Computed values

With rev-vdW-DF2, we obtain for a 2D form of trigonal HfSeTe in No. 164 (2 monolayers) a cleavage energy Ecl of 0.32 J/m2.

With SevenNet-l3i5 (machine-learned potential), we obtain for rhombohedral Li2YO6I in No. 148 (remark: without LO-TO splitting) a highest phonon wavenumber at q = 0 (without LO–TO splitting) of 705 1/cm.

Calculations on the neutral V(Sr) defect in tetragonal SrAuZn3 in No. 107 (25-atom supercell, referenced to the pure elements) with PET-MAD-S 1.6 (machine-learned potential) yield a ΔEf of 3.13 eV.

Calculations on the Bi(Sn) defect in hexagonal TaSnSe2 in No. 187 (1 in every 9 substituted) with GGA-PBEsol yield a mean density of states in a window of roughly ±0.4 eV centred on EF of 0.362 states/eV per atom.

Calculations on the neutral V(W) defect in rhombohedral Mg2CoWO6 in No. 146 (40-atom supercell) with OFR2 yield a net spin magnetization integrated over the cell of 12 μ_B and a maximum local spin moment of 2.591 μ_B.

Calculations on a 2D form of monoclinic W2Mo3S10 in No. 8 (2 monolayers) with r2SCAN+D3(BJ) (remark: doubtful) yield an electron affinity χ of 4.30 eV.

Calculations on the Pb(In) defect in rhombohedral InGeTe in No. 166 (1 in every 8 substituted) with r2SCAN+D3(BJ) yield a lattice parameter a of 4.217 Å, a unit-cell parameter c of 36.94 Å, a mean distance between the dopant and its 4 nearest neighbours of 2.918 Å and a volumetric strain based on volume per atom of 1.281 %.

With HSE, we obtain for Ca substituting for Sr in antiperovskite Sr3SnO in Pm-3m (1 in 24) a ΔE_sub of -0.06 eV.

Calculations on the (0 1 0) surface of orthorhombic In3Al2As4Sb in No. 44 (4.3 Å thick film) with HSE yield a mean nearest-neighbour distance of 2.520 Å, an extent of the slab's atomic coordinates along the surface normal of 4.026 Å and a shortest interatomic distance of 2.392 Å.

With r²SCAN, we obtain for P substituting for S (site 2 of 2) in Cu2B2S3Se in C2 (1 in 12) a ΔE_sub of 1.03 eV.

With PET-OMat-S (machine-learned potential), we obtain for the Rh(Mo) defect in orthorhombic MoP2 in No. 36 (1 in every 12 substituted) a ΔE_sub of 0.95 eV.

Calculations on the (11-20) surface of trigonal BaIrPdO6 in No. 149 (7.8 Å thick film) with HSE (remark: doubtful: the run may have ended in a false, metastable or unconverged electronic or spin state) yield an ionization potential of 5.95 eV.

With HISS, we obtain for the (110) surface of TiTaIr2 in P4/mmm (10.2 Å film) (remark: doubtful: it includes the strain energy of another functional's geometry) a surface formation energy of 3.10 J/m2.

Calculations on the (0 0 1) surface of orthorhombic TaW5Mo6 in No. 71 (6.7 Å thick film) with GGA-PBEsol yield a calculated energy gap of 0.00 eV.

Calculations on the (101) surface of Co2Pt3Cu in P4/mmm (10.4 Å film) with HSE (remark: doubtful: it includes the strain energy of another functional's geometry) yield a surface formation energy of 1.78 J/m2.

With HSE, we obtain for the (11-20) surface of trigonal MgCd2ZnSe4 in No. 156 (10.5 Å thick film) a surface formation energy of 0.30 J/m2.

With rVV10, we obtain for trigonal Sn3WSe8 in No. 164 a mean density of states in a window of roughly ±0.4 eV centred on EF of 0.547 states/eV per atom.

With GGA-PBEsol, we obtain for the P(Ge) defect (next to 4 Si) in monoclinic Sn2Si5C4Ge3 in No. 8 (16.7% P doping) a mean density of states in a window of roughly ±0.4 eV centred on EF of 0.200 states/eV per atom.

With HSE, we obtain for the In(Pb) defect in cubic PbHg3Te4 in No. 215 (1 in every 4 substituted) (remark: doubtful: it includes the strain energy of another functional's geometry) a ΔE_sub of -0.44 eV.

With r²SCAN, we obtain for the (010) surface of CoPt2Cu4 in Immm (5.4 Å film) a surface formation energy of 1.88 J/m2.

Calculations on the neutral S(i) defect in rhombohedral Y2MnZrS6 in No. 146 (30-atom supercell) with r²SCAN yield a net spin magnetization integrated over the cell of 15 μ_B and a maximum local spin moment of 4.418 μ_B.

With HSE, we obtain for the (0 1 0) surface of orthorhombic Mg2NiGa3 in No. 63 (8.5 Å thick film) a calculated energy gap of 0.00 eV.

Calculations on the neutral Se(S) defect in orthorhombic Hg4SSe3 in No. 25 (32-atom supercell, referenced to the pure elements) with HSE (remark: doubtful: it includes the strain energy of another functional's geometry) yield a ΔEf of -0.16 eV.

With PET-OMAD-S (machine-learned potential), we obtain for MgTa2O6 in C2/m a bulk elastic modulus of 114 GPa. As measured, MgTa2O6 (P42/mnm) has a bulk modulus of 205.8 GPa (powder, high-pressure synchrotron X-ray diffraction).

Calculations on a 2D form of monoclinic RhSbSe4 in No. 12 (4 monolayers) with HISS+SOC yield an ionization potential of 6.14 eV.

With DD-r2SCANH+SOC, we obtain for orthorhombic SrCaZnPAs in No. 36 a calculated maximum bandgap in the neighbourhood of the Fermi energy of 1.616 eV and a calculated energy separation between the highest filled and lowest empty states of 1.616 eV.

With GGA-PBEsol, we obtain for the (11-20) surface of rhombohedral Ru2RhCoAl4 in No. 160 (4.2 Å thick film) a mean density of states in a window of roughly ±0.2 eV centred on EF of 0.909 states/eV per atom, an electron spin polarization in an energy window around EF of -31.85 % and a maximum local spin moment of 1.388 μ_B.

With DD-PBE0, we obtain for hexagonal Al2O3 in No. 194 a calculated maximum bandgap in the neighbourhood of the Fermi energy of 7.762 eV and a calculated energy separation between the highest filled and lowest empty states of 7.762 eV. When Al2O3 (corundum, R-3c) is measured, the band gap is 9.1 eV (300 K, normal-incidence specular reflectance).

With r²SCAN, we obtain for the Cr(Sn) defect in stannite-type Cu2CdSnSe4 (1 in every 4 substituted) a calculated energy separation between the highest filled and lowest empty states of 0.000 eV.

Calculations on the P(N) defect in cubic Fe7InN2 in No. 225 (1 in every 8 substituted) with GGA-PBEsol yield a mean density of states in a window of roughly ±0.4 eV centred on EF of 1.075 states/eV per atom, an electron spin polarization in an energy window around EF of -38.05 %, a net spin magnetization integrated over the cell of 55.38 μ_B and a maximum local spin moment of 2.918 μ_B.

With GGA-PBEsol, we obtain for the (1 1 0) surface of tetragonal Ta4WC5 in No. 139 (8.8 Å thick film) a mean density of states in a window of roughly ±0.2 eV centred on EF of 0.410 states/eV per atom.

Calculations on the neutral V(As) defect (site 1 of 3) in rhombohedral GaAl5PAs5 in No. 146 (24-atom supercell) with DFT-LDA (remark: doubtful) yield a calculated maximum bandgap in the neighbourhood of the Fermi energy of 0.455 eV.